Simulation summary

crystal, space group, system, theory, remark, result, observed
Mo₂CuRh, "P4/mmm, no. 123", -, r2SCAN meta-GGA, -, volume per atom 14.0 Å³ per atom, -
Cu3Au-type Pd₃Sn, -, +3.6% biaxial strain in the (001) plane, PET-OMat-S (machine-learned potential), without LO-TO splitting, highest optical phonon frequency at Γ 185 cm-1, -
SrCd2Ga2, I4/mmm, -, DFT (PBEsol), -, ρ(300 K) 11.3 μΩ-cm, -
TiPdAu, "I4mm, no. 107", -1.5% biaxial strain in the (110) plane, r2SCAN meta-GGA, -, length of lattice vector a 3.346 angstrom; unit-cell edge length c 8.384 angstrom; density 12.43 g/cm3; mean NN distance 2.690 angstrom; shortest Ti nearest-neighbour distance 2.678 angstrom; longest Ti bond length in the first coordination shell 2.883 angstrom, -
B-type scandium(III) oxide, -, -1.5% uniaxial strain along [001], PET-OMAD-S (machine-learned potential), -, volume per atom 10.8 Å³ per atom, unstrained Sc2O3 (Ia-3): volume = 11.92 Å³/atom (diffraction)
Ta₃V₂, "Fmmm, no. 69", -, HSE12, -, calculated Eg 0.00 eV, -
TlHF2, R-3m, -, vdW-DF3-opt2, -, volume per atom 19.5 Å³ per atom, -
Hf₂TaRu, "P4/mmm, no. 123", -, r2SCAN meta-GGA, -, volume per atom 18.4 Å³ per atom, -
Be₂PbSiP₄, "I4̄, no. 82", -, r2SCAN meta-GGA, without LO-TO splitting, highest optical phonon frequency at Γ 605 cm-1, -
Pd₅Pt, "P4/mmm, no. 123", -, r2SCAN meta-GGA, without LO-TO splitting, highest optical phonon frequency at Γ 213 cm-1, -
hafnium disulphide, "R3̄m, no. 166", -, HSE06+D3, -, frequency of the lowest Γ-point optical mode (negative values denote imaginary frequencies) 158.2 cm-1, -
Nb2N2SO, P-1, -, evGW@r2SCAN, -, calculated Eg 1.02 eV, -